Simulation summary

With PBE, we obtain for LiVO2 [I41/amd] (-2.4% uniaxial strain along [110]) a total magnetic moment per atom of 0.00 Bohr magnetons per atom.

With SevenNet-l3i5 (machine-learned potential), we obtain for ordered SrHf₀.₅Ti₀.₅O₃ [Pmm2] an atomic volume of 13.4 Å3/atom.

Calculations on a sheet of Nb2CO2 (-1% biaxial strain in its plane) with MACE-MPA-0 (machine-learned potential) yield an E(ε) − E(0) of 3.368 meV atom⁻¹ and an average in-plane stress (tensile positive) of -3.174 N/m.

With SevenNet-0 (machine-learned potential), we obtain for Ni₃Co₃Cu₂ [P4mm] a heat of formation of 0.09 eV per atom.

Calculations on Al₂GaAs₃ [P3m1] with PBEsol yield an atomic volume of 23.0 Å3/atom.

Calculations on aluminum antimonide (AlSb) [Immm] with WC yield an atomic volume of 22.6 Å3/atom. Measurements on AlSb (F-43m) find a volume of 28.86 Å³/atom (diffraction).

With PBE, we obtain for monoclinic WO3 [P21/c] (+1.6% uniaxial strain along [001], other dimensions held) (remark: doubtful: a control may not isolate what it is meant to, or may not be quite as described) a calculated minimum direct band gap of 1.161 eV. When unstrained WO3 (P21/c) is measured, the smallest direct gap is 3.5 eV (direct optical gap, photoelectrochemical).

With MACE-MPA-0 (machine-learned potential), we obtain for CoPtNi [Imm2] (-1% biaxial strain in the (001) plane) an E(ε) − E(0) of 3.155 meV atom⁻¹ and a mean in-plane stress σ∥ (positive = tensile) of -3.994 GPa.

Calculations on an atomically thin sheet of WSeTe with HSE06 (remark: doubtful) yield an ionization potential (IP) of 5.65 eV.

With LDA, we obtain for ordered Ge₀.₄Si₀.₆ [R3̄m] (+3% biaxial strain in the (11-20) plane) an atomic volume of 21.4 Å3/atom.

Calculations on Zr3Si3N8 [R3] (+1% uniaxial strain along [0001], other dimensions held) with PBE yield a hole eff. mass (directional harmonic avg.) of 2.103 m₀, an E(ε) − E(0) of 1.286 meV atom⁻¹ and a uniaxial stress (+ tensile, − compressive) of 3.530 GPa.

With PBEsol, we obtain for Al₂CaSi₂ [P3̄m1] (+3% biaxial strain in the (0001) plane) a lowest zone-centre optic mode frequency (negative when imaginary) of 108.9 cm⁻¹.

Calculations on SnMoW₂S₈ [P6̄m2] with LDA (remark: doubtful: it includes the strain energy of another functional's geometry) yield a heat of formation of -0.75 eV per atom.

Calculations on 2H-Si₀.₅Ge₀.₅ with GW (G0W0 from PBE) yield a calculated minimum direct band gap of 0.802 eV.

With r²SCAN, we obtain for NbTi₂ZrHfN₅ [Imm2] (+1% uniaxial strain along [010]) an atomic volume of 10.8 Å3/atom.

Calculations on PHF₂ [P2₁2₁2₁] (at 3 GPa) with HSE06@PBE yield a calculated minimum direct band gap of 3.626 eV.

Calculations on zinc(II) oxide (ZnO) (on the lattice of MgO) with PBEsol yield an average electron effective mass of 0.14 m₀. In experiments on unstrained ZnO (P63mc), the electron mass is 0.24 m_e (298 K).

Calculations on Cs2SiS4 [C2/m] with PBE yield an atomic volume of 33.6 Å3/atom.

With PBEsol, we obtain for CuAuO [Cmme] (on the lattice of AgCuO) (remark: doubtful) a frequency of the highest optical mode at Γ in the computed cell of 649.6 cm⁻¹.

With PBEsol, we obtain for AlGa₅As₆ [Pmm2] an atomic volume of 22.7 Å3/atom.

Calculations on FeBiLaScO₆ [R3] with BLYP (remark: doubtful: it includes the strain energy of another functional's geometry) yield a heat of formation of -2.43 eV per atom.

Calculations on Bi₂Mg₂Sr [P3̄m1] with PET-MAD-S 1.6 (machine-learned potential) yield a Hill-averaged shear modulus GH of 22.52 GPa, a Young's modulus (Voigt–Reuss–Hill average) of 55.24 GPa, an elastic stiffness constant C11 of 65.23 GPa, an elastic stiffness constant C12 of 21.08 GPa, an elastic stiffness constant C13 of 17.37 GPa and an elastic stiffness constant C33 of 61.08 GPa.

With PBE+D4, we obtain for bismuth monotelluride (BiTe) [P3̄m1] (+4.5% shear strain between [0001] and [1-100]) an E(ε) − E(0) of 8.766 meV atom⁻¹ and a σ_shear of 1.888 GPa.

With SevenNet-l3i5 (machine-learned potential), we obtain for AlNi₂Se₂ [I4/mmm] an atomic volume of 17.0 Å3/atom.